PBEsol+U run on B2 LaAg finished: theoretical band gap = 0.00 eV [measured: band gap = 0 eV (a metal, no gap)]
MACE-MPA-0 (machine-learned potential) run on tantalum nitride (TaN) (space group P6̄2m), uniaxially strained by -0.8% along [0001] finished: volume = 11.1 Å³ per atom [measured: unstrained TaN (P-62m): volume = 11.34 Å³/atom (diffraction)]
rSCAN run on gallium aluminum phosphide (Ga₃AlP₄) (space group P3m1), uniaxially strained by +1% along [0001] finished: mean electron effective mass = 0.29 electron masses
r²SCAN+rVV10 run on thorium boride (ThB₁₂) (space group Fm3̄m), ε_biax = +2.4% in the (111) plane finished: density of states within about 0.4 eV of the Fermi level = 0.128 states/eV per atom
PBE+D3(BJ) run on CdZnGa4O8 (space group C2/m), -1% biaxial strain in the (001) plane finished: mean electron effective mass = 0.19 electron masses
LDA run on Sn2SSe3 (space group P-3m1), +1% biaxial strain in the (0001) plane, other dimensions held finished: hole mass (harmonic mean over directions) = 0.638 m_e
PBE run on CsCrP2Se7 (space group C2) finished: volume = 31.8 Å³ per atom
PBEsol run on cobalt cadmium nitride (Co₂Cd₂N) (space group Cmmm) (remark: not the ground state) finished: net magnetic moment = 0.00 μB per atom
MACE-MPA-0 (machine-learned potential) run on LuYO3 (space group P3m1) finished: shear modulus (Hill average) = 49.01 GPa, Young's modulus (Hill average) = 133.0 GPa, elastic constant C11 = 263.8 GPa, elastic constant C12 = 148.3 GPa, elastic constant C13 = 104.1 GPa, elastic constant C33 = 191.9 GPa
PBE run on CuP2 (space group P21/c), +1% biaxial strain in the (010) plane, other dimensions held (remark: doubtful) finished: mean in-plane stress, positive in tension = 2.003 GPa
PBEsol run on LuScNiO4 (space group I4mm) finished: density of states within about 0.2 eV of the Fermi level = 0.211 states/eV per atom, spin polarisation near the Fermi level = -52.25 %, largest spin moment on one atom = 0.443 μB
PBEsol run on ScBi2FeO6 (space group R3), +0.5% biaxial strain in the (0001) plane finished: net magnetic moment = 0.50 μB per atom
r²SCAN run on magnesium zinc sulfide (MgZn₅S₆) (space group Cm) finished: formation energy = -1.10 eV per atom
LDA+U run on rutile FeF2 (space group P42/mnm) finished: net magnetic moment = 0.00 μB per atom [measured: FeF2 (amorphous): saturation moment per atom = 1.3 μB (film, approximate; saturated at high field, below 21 K, magnetization)]
PBE run on W2MoCrN4 (space group P3m1), +1% biaxial strain in the (10-10) plane (remark: doubtful) finished: density of states within about 0.2 eV of the Fermi level = 0.478 states/eV per atom, energy relative to the unstrained cell = 4.378 meV/atom, mean in-plane stress, positive in tension = 7.268 GPa
LDA run on intermetallic AuAg (space group R3̄m) finished: transverse speed of sound in a polycrystal = 1.459 km/s, elastic Debye temperature = 193.8 K